How well do first-principles methods describe C17H16O4 (P1)?

Volume. In the lab it is 9.29 Å³/atom (273 K, diffraction). Calculations give 8.69 Å³/atom with r²SCAN+rVV10.